First-principles data

| compound | space group | functional | volume [A^3/atom] | experiment |
|---|---|---|---|---|
| TiIrSi | P-62m | r²SCAN | 14.4 | - |
| K2Hg(NO3)2 | C2/m | r²SCAN | 19.8 | - |
| CrTa₂O₅N | P2₁ | r²SCAN+U | 11.2 | - |
| C₁₃H₁₃ClN₂O₂ | P2₁ | r²SCAN+rVV10 | 9.4 | - |
| Mn₂AtCl₃ | P3̄m1 | r²SCAN+U+rVV10 | 27.2 | - |
| La₂CuAl₂ | C2/m | r²SCAN | 23.8 | - |
| Rh₂SnAs | P2₁/m | r²SCAN | 17.1 | - |
| Ba₅Er₂Al₂ZrO₁₃ | P6₃/mmc | r²SCAN | 16.6 | volume 16.42 Å³/atom (diffraction) |
| Ti6Ni5Ir | C2/m | r²SCAN | 13.7 | - |
| Ca8AgIn2 | C2/m | r²SCAN | 33.0 | - |
| Ba₂ZnS₂F₂ | P4̄m2 | r²SCAN | 21.6 | - |
| Ti₃Pd₄Au₂ | P1̄ | r²SCAN | 15.6 | - |
| LaCoGa₂ | Cmmm | r²SCAN | 20.0 | - |
| TiNb₃C₄ | Cmmm | r²SCAN | 11.0 | - |
| Sr₆PaO₈ | Fm3̄m | r²SCAN | 18.2 | - |
| Ag₂NiCr₂S₆ | C2/m | r²SCAN | 19.6 | - |
| CaYSc | C2/m | r²SCAN | 32.9 | - |
| La₃Cd₂Sb₃O₁₄ | R3̄m | r²SCAN | 13.8 | - |
| TiCo2Ni | P4/mmm | r²SCAN | 11.6 | - |
| La₆GaGe₂ | Immm | r²SCAN | 30.8 | - |
| Y8IrGe3Te4 | R-3m | r²SCAN+rVV10 | 27.1 | - |
| Y₈Pt₃Te₄Se | R3̄m | r²SCAN+rVV10 | 26.9 | - |
| SrCu₁₀In | Pmmm | r²SCAN | 14.7 | - |
| C₈H₆N₆NiZn | C2/c | r²SCAN+rVV10 | 12.9 | volume 13.96 Å³/atom (291 K, diffraction) |